Calculated properties

crystal, symmetry, theory, result, measured
orthorhombic PbHfF6, "Cmme, no. 67", DFT (r2SCAN), formation energy per atom -3.54 eV atom⁻¹, -
cubic LiPt2Al(210) slab, "Fm-3m, no. 225", DFT-PBE, surface energy γ 1.56 J m⁻², -
ZnTe doped to 10^20.2 cm⁻³ with lithium and grown at 600 °C with the anion chemical potential a fraction 1 of the way from the anion-poor to the anion-rich limit, -, VASP (PBEsol), decimal logarithm of the hole number density per cubic centimetre 19.99; log10(compensating charge concentration [cm^-3]) 18.47; log10 concentration at the solubility limit (at./cm³) 20.29; supersaturation (μ − μ_sat) -0.0155 eV, -
orthorhombic Ta3SnB(010) slab, "Cmcm, no. 63", r2SCAN+rVV10, surface energy γ 0.55 J m⁻², -
orthorhombic Th2RuPdPb(010) slab, "Pmc21, no. 26", RPBE, N adsorption energy (RPBE) -1.23 eV, -
tetragonal Ba2YCu3O6, -, DFT (r2SCAN), volumetric mass density 6.13 g/cm³; decomposition energy ΔEd (compound minus competing phases) -14 meV per atom; atomisation energy per atom 5.21 eV atom⁻¹, "density 6.19 g/cm³ (tetragonal oxygen-defect perovskite, single crystal, X-ray density from cell, single-crystal X-ray diffraction)"
tetragonal ZnAl8As9, "I-4m2, no. 119", DFT (r2SCAN), volume 22.8 Å3/atom, -
GdPt2, Fd-3m, "the Hubbard-I limit (on PBEsol, with multiplets scaled to measurement)", f-ion oxidation state (Hubbard-I) 3; Hubbard-I charge-transfer energy ΔCT (filled bands → f shell) 4.5 eV, -
HgFe12O13Cl12, P21/m, r2SCAN+U+rVV10, largest atomic magnetic moment 3.91 μB; net magnetization 0.00 T; energetic preference for ferromagnetism over the lowest-lying alternative ordering -110 meV per magnetic atom, -
CsCl-type HfOs, -, DFT (r2SCAN), formation energy per atom -0.77 eV atom⁻¹, formation enthalpy -93.4 kJ/mol
orthorhombic SrTh4Co3Ni, "Pmmn, no. 59", r2SCAN+rVV10, volume 23.5 Å3/atom, -
orthorhombic Ni7Cd2B7, "Pmmn, no. 59", DFT (r2SCAN), magnetization M 0.00 Bohr magnetons per atom, -